Simulation summary

Formula  Space group  System  lab value  Method  Remark  Result
scandium mononitride  P63/mmc  starting from the P63/mmc structure  -  DFT-PBE  -  density of states within about 0.2 eV of the Fermi level 0.080 states/eV per atom; shear modulus (Hill average) 104.9 GPa; Young's modulus (Hill average) 265.4 GPa; energy relative to the rocksalt structure 255.5 meV/atom; Poisson's ratio (Hill average) 0.265; longitudinal speed of sound in a polycrystal 8.809 km/s
HfTa3  Cmmm  +1.5% uniaxial strain along [001]  -  CHGNet 0.3.0 (machine-learned potential)  -  volume 19 Å³ per atom
LaYAl2O6  R32  +2.4% uniaxial strain along [0001]  -  DFT-PBEsol  -  hole mass (harmonic mean over directions) 1.649 m_e; energy relative to the unstrained cell 6.056 meV/atom; uniaxial stress, positive in tension 7.792 GPa
TaNb2Ru9  Cmmm  -  -  PET-OMat-S (machine-learned potential)  -  shear modulus (Hill average) 115.5 GPa; Young's modulus (Hill average) 300.6 GPa; Poisson's ratio (Hill average) 0.302; longitudinal speed of sound in a polycrystal 5.840 km/s; transverse speed of sound in a polycrystal 3.113 km/s; elastic Debye temperature 421.5 K
Ga3P2As  Imm2  in the In3P2As lattice  -  DFT-r2SCAN  -  mean distance to the nearest neighbour 2.560 Å; mean distance from the Ga site to its 4 nearest neighbours 2.586 Å
In3NAs2  Imm2  -  -  WC  -  volume 24 Å³ per atom
rock-salt niobium(IV) carbide  Fm-3m  biaxially strained by +1.6% in the (001) plane, cell otherwise fixed  unstrained NbC (Fm-3m): zone-centre TO phonon = 17 THz, or 567 cm⁻¹ (zone-centre optical mode, TO and LO not distinguished)  DFT-PBE  without LO-TO splitting  highest zone-center phonon 516 cm⁻¹
Ga3PAsSb  P3m1  -1.5% biaxial strain in the (0001) plane  -  DFT (LDA)  doubtful  density of states within about 0.2 eV of the Fermi level 0.029 states/eV per atom
bismuthyl bromide  Pnma  (001) in-plane biaxial strain of +2.25%  unstrained BiOBr (P4/nmm): volume = 20.64 Å³/atom (diffraction)  DFT-r2SCAN  -  volume 23 Å³ per atom
YbNb2O6  P4/mmm  -  -  LAK  doubtful: it includes the strain energy of another functional's geometry  formation energy -3.1 eV per atom
titania  P3221  [1-100] axis strained uniaxially by +0.8%  unstrained TiO2 (anatase, I41/amd): band gap = 3.2 eV  DFT-HSE06  -  theoretical band gap 5.0 eV
FeCoPtNi  Pmmm  -  -  DFT-PBEsol  -  volume 12 Å³ per atom
2H-CuAlO2  P63/mmc  -  -  PBE+D3  -  theoretical band gap 1.9 eV
Pd6GeSi2  P-6  +1% uniaxial strain along [0001]  -  DFT-PBE  -  energy relative to the unstrained cell 0.296 meV/atom; uniaxial stress, positive in tension 0.687 GPa
ScTiN2  Pmmn  -  -  DFT (LDA)  -  density of states within about 0.2 eV of the Fermi level 0.301 states/eV per atom
molybdenum mononitride  P63/mmc  biaxially strained by -2.4% in the (0001) plane, cell otherwise fixed  -  LDA (VWN)  -  density of states within about 0.2 eV of the Fermi level 0.359 states/eV per atom